PBEsol predicts that 2H-BaMnO3 (space group P63/mmc, #194) (spins ferromagnetic) has a ΔH_f of -2.35 eV per atom.
PET-OMAD-S (machine-learned potential) predicts that TiNb5N6 (space group Cmmm, #65) has a ΔH_f of -1.32 eV per atom.
PET-OMat-S (machine-learned potential) predicts that Ca3SiS (space group P3m1, #156) has a ΔH_f of -0.80 eV per atom.
r2SCAN predicts that PbSrZr2O6 (space group Cmmm, #65) has a ΔH_f of -3.19 eV per atom.
PBEsol gives MgCuO2 (space group P21/m, #11) a ΔH_f of -1.64 eV per atom.
LDA gives AuCo4In3 (space group P-6m2, #187) (remark: doubtful: it includes the strain energy of another functional's geometry) a ΔH_f of 0.44 eV per atom.
MS2 predicts that TaWMo3N5 (space group P3m1) (remark: doubtful: it includes the strain energy of another functional's geometry) has a ΔH_f of -0.44 eV per atom.
AM05 gives Ta2NbC3 (space group I4/mmm, #139) (remark: doubtful: it includes the strain energy of another functional's geometry) a ΔH_f of -0.70 eV per atom.
SevenNet-0 (machine-learned potential) gives Ni2Si (space group I4/mmm, #139) (remark: doubtful) a ΔH_f of -0.42 eV per atom. Experiment gives Ni2Si (anti-PbCl2 type, low-temperature form, Pnma) a formation enthalpy of -132 kJ/mol (298 K).
PET-OMAD-S+D3(BJ) (machine-learned potential) gives w-BN a ΔH_f of -1.44 eV per atom. Measurements on it find a formation enthalpy of -263.2 kJ/mol (powder, 298.15 K, fluorine bomb calorimetry).
PBE predicts that TiTaCoAl (space group Pmmm, #47) has a ΔH_f of -0.23 eV per atom.
r2SCAN predicts that Pt2Pd3Ge2Sn3 (space group P3m1, #156) has a ΔH_f of -0.18 eV per atom.
PBEsol predicts that NaBiTe2 (space group P4/mmm, #123) has a ΔH_f of -0.40 eV per atom.
PBE+U gives Na2Li3MnO4 (space group Aea2, #41) a ΔH_f of -1.86 eV per atom.
PBEsol gives CsHf2P2 (space group I4/mmm, #139) (remark: doubtful: it includes the strain energy of another functional's geometry) a ΔH_f of -0.73 eV per atom.
SevenNet-0 (machine-learned potential) gives Hf2ZrNb2N5 (space group Immm) a ΔH_f of -1.46 eV per atom.
r2SCAN gives Mg2HgZnO4 (space group P4/mmm) a ΔH_f of -1.74 eV per atom.
LDA predicts that B1 GaN has a ΔH_f of -0.35 eV per atom. Experiment gives GaN (P63mc) a formation enthalpy of -160 kJ/mol, or -0.85 eV/atom.
PBEsol gives a 2D form of ordered In0.5Ga0.5Te a ΔH_f of -0.26 eV per atom.
PBE predicts that delafossite CuAlO2 (space group R-3m) has a ΔH_f of -2.08 eV per atom.
PW91 gives orthorhombic LaScO3 (remark: doubtful: it includes the strain energy of another functional's geometry) a ΔH_f of -3.57 eV per atom.
LDA predicts that NaI (space group I41/amd, #141) (remark: doubtful: it includes the strain energy of another functional's geometry) has a ΔH_f of -1.39 eV per atom. Measurements on NaI (Fm-3m) find a formation enthalpy of -288 kJ/mol, or -1.49 eV/atom (298 K).
PBEsol gives RuNiCu2Al4 (space group Pmmm, #47) a ΔH_f of -0.48 eV per atom.
PET-OMat-S (machine-learned potential) predicts that BaMg4 (space group I4/mmm, #139) has a ΔH_f of 0.00 eV per atom.